Compound; Symmetry; System; Theory; Result; lab value
Ta2Nb4CN2; C2; uniaxially strained by +1% along [001]; SCAN; calculated band gap 0.00 eV; -
Ru2PtNi intermetallic; P2/m; under 12 GPa pressure; DFT (PBEsol); "average DOS within approximately ±0.2 eV of the Fermi level 1.459 states/eV per atom; mean Fermi speed 3.136 10⁵ m/s"; -
hexagonal CdTe; -; -; DFT (PBEsol); CBM effective mass 0.05 m_0; CdTe (zincblende, F-43m): electron mass 0.11 m_e (300 K)
Ga4PAs3; Amm2; (001) plane strained biaxially by +1.5%; GFN1-xTB (tight binding); cell volume per atom 24.0 Å³ per atom; -
Si3CO8; C2; (001) plane strained biaxially by -0.75%; DFT (PBEsol); "distance from O to its farthest first-shell neighbor 1.622 Å; perpendicular strain ε_⊥ along the (001) normal 0.144 %"; -
KLaHfO4; P4/nmm; -; revPBE; cell volume per atom 16.5 Å³ per atom; -
tin lead silicide (Sn2PbSi); R3m; uniaxial strain ∥ [0001]: +2%, transverse dimensions constant; MACE-MPA-0 (machine-learned potential); "E_strained − E_unstrained 2.375 meV per atom; uniaxial stress σ (positive in tension) 1.139 GPa"; -
hafnium niobium nitride (Hf5NbN6); C2/m; (001) plane strained biaxially by +0.75%; DFT (PBE); "distance from Nb to its farthest first-shell neighbor 2.332 Å; perpendicular strain ε_⊥ along the (001) normal -0.588 %"; -
silver indium tin antimonide (Ag5InSnSb); Pmm2; (001) plane strained biaxially by -3%; SCAN; average DOS within approximately ±0.2 eV of the Fermi level 0.294 states/eV per atom; -
Nb2PtCu; P4/mmm; -; DFT (PBE); average DOS within approximately ±0.2 eV of the Fermi level 1.104 states/eV per atom; -
tin cadmium selenide (SnCdSe2); P4/mmm; -; LDA (VWN)+SOC; calculated band gap 0.00 eV; -
BaAu2 intermetallic; P6/mmm; -; PBE+D3(BJ); mean Fermi speed 7.121 10⁵ m/s; -
Pt6InBi intermetallic; P4/mmm; uniaxially strained by +1.5% along [001]; DFT (PBE); "unit-cell edge length a 4.079 Å; lattice parameter c 8.347 Å; mass density 17.87 g/cm^3; average nearest-neighbour interatomic distance 2.870 Å; shortest Bi nearest-neighbour distance 2.884 Å; distance from Bi to its farthest first-shell neighbor 2.972 Å"; -
TaNbCN; P-6; -2% uniaxial strain along [0001]; PET-OMat-S (machine-learned potential); "E_strained − E_unstrained 8.715 meV per atom; uniaxial stress σ (positive in tension) -11.51 GPa"; -
InGaB2N4; P-42m; -; DFT (PBE); bulk modulus 222 GPa; -
magnesium cadmium zinc selenide (Mg3Cd2ZnSe6); P1; ordered, space group P1, 60% unlike pairs; DFT-LDA; calculated band gap 1.33 eV; -
copper gallium scandium oxide (Cu2GaScO4); P-3m1; -; DFT-LDA; CBM effective mass 0.46 m_0; -
titanium bismuth aluminum oxide (Ti2BiAlO6); P4/mmm; under 10 GPa pressure; DFT (r2SCAN); cell volume per atom 11.4 Å³ per atom; -
strontium magnesium tungsten sulfide (Sr2MgWS6); I4/m; -; PET-OMAD-S (machine-learned potential); "elastic stiffness coefficient c11 95.52 GPa; elastic stiffness coefficient c12 44.14 GPa; elastic stiffness coefficient c13 51.80 GPa; elastic stiffness coefficient c33 112.2 GPa; elastic stiffness coefficient c44 -12.49 GPa"; -
LaMnO3; R-3c; -; RPBE; maximum site-projected spin moment 3.679 μB; LaMnO3 (Pnma): ordered moment 3.7 μB (for Mn)
calcium hafnium nickel carbide (CaHfNi2C2); P-4m2; (001) plane strained biaxially by -1%; AM05; cell volume per atom 13.8 Å³ per atom; -
zirconium titanium tin sulfide (Zr2TiSnS8); C2/c; -; DFT (PBE); "mass density 3.601 g/cm^3; average nearest-neighbour interatomic distance 2.506 Å; unit-cell edge length a 12.81 Å; unit-cell parameter b 7.474 Å; lattice parameter c 12.41 Å; ∠(a, c) of the conventional cell 109.9 degrees"; -
BaCaTiSnO6; I-4; lattice fixed to that of SrCaTiSnO6; DFT (PBE); CBM effective mass 0.78 m_0; -
indium gallium aluminum nitride (InGa3Al4N8); Cm; uniaxially strained by +1.5% along [001]; DFT (r2SCAN); cell volume per atom 11.5 Å³ per atom; -
B-Nb2O5; C2/c; uniaxially strained by -1.5% along [100]; mBJ; hole effective mass (harmonic mean over directions) 3.711 m_0; -
TaVMoO8; Cm; +1% uniaxial strain along [001]; DFT (r2SCAN); "unit-cell edge length a 19.81 Å; unit-cell parameter b 3.731 Å; lattice parameter c 3.997 Å; mass density 5.125 g/cm^3; average nearest-neighbour interatomic distance 1.777 Å; shortest V nearest-neighbour distance 1.587 Å"; -
Ge8SSe3Te4; Pm; uniaxially strained by +2.4% along [010]; rev-vdW-DF2; CBM effective mass 0.33 m_0; -
hafnium molybdenum silicide (HfMoSi); Pnma; under +2.25% shear between [010] and [001]; DFT (PBEsol); "average DOS within approximately ±0.4 eV of the Fermi level 0.432 states/eV per atom; E_strained − E_unstrained 3.362 meV per atom; τ 2.974 GPa"; -
barium strontium zirconium oxide (BaSrZr2O6); Fm-3m; lattice fixed to that of BaSrTi2O6; DFT (r2SCAN); "average nearest-neighbour interatomic distance 2.143 Å; mean Zr-site bond distance (CN = 6) 1.979 Å"; -
beta-Si3N4; -; (0001) plane strained biaxially by +2.4%; DFT (PBEsol); "wavenumber of the lowest-lying optical phonon at the Brillouin zone centre (negative if imaginary) 187.1 cm-1; mean high-frequency relative permittivity 4.388"; unstrained Si3N4 (P63/m): electronic permittivity 4
InSn4 intermetallic; Ccce; -; DFT-LDA; "mass density 7.303 g/cm^3; average nearest-neighbour interatomic distance 2.955 Å; unit-cell edge length a 6.443 Å; unit-cell parameter b 12.26 Å; lattice parameter c 6.791 Å; mean In-site bond distance (CN = 8) 3.068 Å"; -
hexagonal Gd2O3; -; -; MACE-MPA-0 (machine-learned potential); formation enthalpy -3.59 eV per atom; Gd2O3 (Ia-3): formation enthalpy -1817.1 kJ/mol (298 K)